Simulation summary

At the AM05 level, ScPtCo2 (P4/mmm) (at 10 GPa) (remark: doubtful: the run may have ended in a false, metastable or unconverged electronic or spin state) shows a magnetic moment of 0.00 μB/atom.

According to DFT (PBEsol), Pt4GeSi (P4/mmm) has a volume of 15.9 Å³/atom.

According to DFT (PBEsol), CaAu3B (P-6m2) (remark: without LO-TO splitting) has a highest zone-center phonon of 325 cm-1.

According to evGW0@r²SCAN, PbSbO2I (Cmcm) has a computed band gap of 2.71 eV. Experimentally, PbSbO2I (alloy, I4/mmm) has a band gap of 2.48 eV (UV/Vis diffuse reflectance).